Comparing methods with experiment: lattice constant c

β-H2NiO2
- calculated, rev-vdW-DF2: 4.445 Å
- calculated, r²SCAN+rVV10: 4.429 Å
- calculated, rVV10: 4.483 Å
- expt.: 4.585 Å (β, powder, X-ray diffraction)
- expt.: 4.595 Å (powder, X-ray diffraction)
- expt.: 4.602 Å (β, powder, battery-grade sample 2, X-ray diffraction)
- expt.: 4.605 Å (X-ray powder diffraction)

Zr6CoAl2 (P-62m)
- calculated, GGA-PBEsol: 3.285 Å
- expt.: 3.31 Å (β1-K2UF6 type, X-ray powder diffraction)

CaGa2P2 (P63/mmc)
- calculated, GGA-PBE: 16.53 Å
- expt.: 16.393 Å (hexagonal, single crystal, 200 K)

CsCdSb (P4/nmm)
- calculated, r²SCAN: 9.016 Å
- calculated, GGA-PBEsol: 8.852 Å
- expt.: 8.89 Å (single crystal, 100 K, single-crystal X-ray diffraction)

SmMnSi (P4/nmm)
- calculated, GGA-PBEsol: 7.193 Å
- expt.: 7.159 Å (polycrystal, powder X-ray diffraction)

LaNi2Si2 (I4/mmm)
- calculated, GGA-PBE: 9.661 Å
- calculated, r²SCAN: 9.677 Å
- calculated, GGA-PBEsol: 9.572 Å
- expt.: 9.69 Å (BaAl4 type)
- expt.: 9.712 Å (polycrystal, Guinier powder X-ray diffraction)

GdNi2B2C (I4/mmm)
- calculated, GGA-PBE: 10.27 Å
- calculated, GGA-PBEsol: 10.17 Å
- expt.: 10.392 Å (298 K)
- expt.: 10.354 Å (diffraction)

RbBrF6 (R-3)
- calculated, GGA-PBEsol: 7.602 Å
- expt.: 7.568 Å (K[AsF6] type, single crystal, 100 K, single-crystal XRD)